First-principles data

compound	symmetry	method	volume [Å³/atom]	observed
PtBi$_2$	I4/mmm	PET-MAD-S 1.6 (machine-learned potential)	25.7	PtBi2 (Pa-3): volume = 25.09 Å³/atom (diffraction)
TiMo$_2$Si$_6$	C222	PBE	13.7	-
GeSnPCl	R3m	PBEsol	22.5	-
ordered Al$_{0.75}$Ga$_{0.25}$N	P6$_3$mc	PBE	10.9	-
ordered Ga$_{0.875}$Al$_{0.125}$P$_{0.375}$As$_{0.625}$	Pm	PBEsol	21.7	-
ScTa3Re2	Imm2	PET-OMAD-S (machine-learned potential)	17.7	-
CrNi$_2$S$_4$	Fd$\bar{3}$m	SevenNet-l3i5 (machine-learned potential)	15.9	-
KRbSn$_2$O$_3$	R$\bar{3}$m	LDA	20.6	-
Hf$_2$TaNb$_2$CN$_4$	Cm	PET-OMat-S (machine-learned potential)	11.4	-
rock-salt AgCl	-	PBE	22.0	volume = 21.33 Å³/atom (diffraction)
YMn6Sn2Si2Ge2	P6/mmm, no. 191	MACE-MPA-0 (machine-learned potential)	15.4	-
PdPt$_3$Ge$_2$Si$_2$	Cc	PBE	16.1	-
KScBr$_4$	Cmmm	PBEsol	34.0	-
ordered Mg$_{0.5}$Cd$_{0.5}$Ga$_2$O$_4$	F$\bar{4}$3m	GFN1-xTB (tight binding)	11.6	-
Sn$_2$SiGe$_3$	Cm	PET-OMat-S (machine-learned potential)	27.1	-
Cs2Li2BrCl3	P-4m2	PBEsol	28.8	-
Ga$_2$NP	R3m	PET-OMat-S (machine-learned potential)	16.1	-
CuAu-ordered Al$_{0.5}$Ga$_{0.5}$As	-	GFN1-xTB (tight binding)	22.8	-
SrTaO$_3$	R$\bar{3}$m	r²SCAN	13.1	-
rhombohedral WS$_2$	-	MACE-MPA-0+D3(BJ) (machine-learned potential)	17.7	volume = 17.74 Å³/atom (diffraction)
GeSiN$_2$O	Cc	PBE	13.2	-
InN	F-43m	CHGNet 0.3.0 (machine-learned potential)	16.1	InN (P63mc): volume = 15.39 Å³/atom (diffraction)
Ir$_2$Se$_3$	Pbcn	MACE-MPA-0 (machine-learned potential)	19.1	-
Al$_6$P$_2$NAs$_3$	P31m	GFN1-xTB (tight binding)	19.6	-